First-principles data

When scheelite SrWO4 (#88) is calculated with PET-OMAD-S (machine-learned potential), the incompressibility is 70 GPa. In the lab, it shows a bulk modulus of 63 GPa (scheelite, powder, ADXRD in diamond-anvil cell).